Simulation summary

DFT-HSE06 run on Pt₅P₂(001) slab (C2/c, monoclinic), 11.0 Å film finished: calculated band gap = 0.0 eV
rev-vdW-DF2+U run on TbGa₂ (P6/mmm, hexagonal) finished: calculated band gap = 0.0 eV
DFT-HSE06 run on TaNiP(100) slab (Pnma, orthorhombic), 6.0 Å film finished: calculated band gap = 0.0 eV
DFT-r2SCAN run on Mg₃PdAu(001) slab (Cmcm, orthorhombic), 9.4 Å film finished: calculated band gap = 0.0 eV
DFT-HSE06 run on IrB₂(100) slab (Pmmn, orthorhombic), 7.8 Å film finished: calculated band gap = 0.0 eV
DFT-PBEsol run on Ca2Sc2Sb2P (I4/mmm), (100) surface, 7.2 Å film finished: calculated band gap = 0.0 eV
rVV10 run on CaOBr (C2/m), sheet, 1 layer finished: calculated band gap = 2.4 eV
DFT-HSE06 run on Sc₂Ag₂C, (112̄0) slab, about 10 Å thick (on the ordered crystal's own axes) finished: calculated band gap = 0.0 eV
DFT-HSE06 run on Ti₆WIr₅(010) slab (Cmmm, orthorhombic), 19.3 Å film finished: calculated band gap = 0.0 eV
DFT-HSE06 run on La₃Co₂Ge₄ (C2/m, monoclinic) finished: calculated band gap = 0.0 eV
DFT-HSE06 run on Ni₃Cu₇(100) slab (C2/m, monoclinic), 12.4 Å film finished: calculated band gap = 0.0 eV
DFT-HSE06 run on B₄AlP₃As₂ (Imm2, orthorhombic) finished: calculated band gap = 1.3 eV
HISS run on Ca₃NiAl₃Si₂(101̄0) slab (P6̄2m, hexagonal), 11.8 Å film finished: calculated band gap = 0.0 eV
PBEsol+DMFT run on Cr3Sn (Pm-3n) finished: calculated band gap = 0.0 eV
DFT-HSE06 run on Sc₅BiTe₄(010) slab (Immm, orthorhombic), 8.8 Å film finished: calculated band gap = 0.0 eV
HSEsol run on Mo₄Cr₅ (I4/mmm, tetragonal) finished: calculated band gap = 0.0 eV
AM05 run on In6N2AsPSb2 (Cm) finished: calculated band gap = 0.0 eV
DFT-HSE06 run on GaAl₄P₂As₃(100) slab (I4̄m2, tetragonal), 4.0 Å film finished: calculated band gap = 2.7 eV
HSEsol run on GaB₂P₂Sb (P3m1, trigonal) finished: calculated band gap = 0.8 eV
rev-vdW-DF2 run on SiTe (Cmc2₁, orthorhombic) finished: calculated band gap = 0.2 eV; vs expt.: SiTe (amorphous): optical gap 1.24 eV (mobility edge to mobility edge transition, pump-probe reflectivity)
HISS run on Yb3Co (Pnma), (100) surface, 7.1 Å film finished: calculated band gap = 0.0 eV
DFT-HSE06 run on Mg₂Sc₂Zr(101) slab (I4/mmm, tetragonal), 9.5 Å film finished: calculated band gap = 0.0 eV
TM run on PbVO₃Cl(001) slab (Pnma, orthorhombic), 10.7 Å film finished: calculated band gap = 2.0 eV; vs expt.: bulk PbVO3Cl (Pnma): band gap 2.25 eV (powder, diffuse reflectance)
DFT-HSE06 run on Ba2ZnAl2 (Immm), (010) surface, 6.8 Å film finished: calculated band gap = 0.0 eV
DFT-HSE06 run on PdAu2Zn2 (R-3m), (0001) surface, 9.5 Å film finished: calculated band gap = 0.0 eV
DFT-HSE06 run on Cs2AgCl (Cmcm), (001) surface, 4.9 Å film finished: calculated band gap = 0.8 eV
PBE0 run on K₂ICl (P4/mmm, tetragonal) finished: calculated band gap = 6.1 eV
DFT-HSE06 run on Ta5Pt (C2/m), (100) surface, 14.4 Å film finished: calculated band gap = 0.0 eV
DFT-HSE06 run on pyroxene-type BiGaO₃ finished: calculated band gap = 3.1 eV
HISS+SOC run on KGeNO(100) slab (Pca2₁, orthorhombic), 14.4 Å film finished: calculated band gap = 4.5 eV
DFT-PBEsol run on NbV2Ga2 (C2/m), (001) surface, 4.8 Å film finished: calculated band gap = 0.0 eV
r2SCAN+SOC run on MgLaSi₂(110) slab (I4₁/amd, tetragonal), 4.5 Å film finished: calculated band gap = 0.0 eV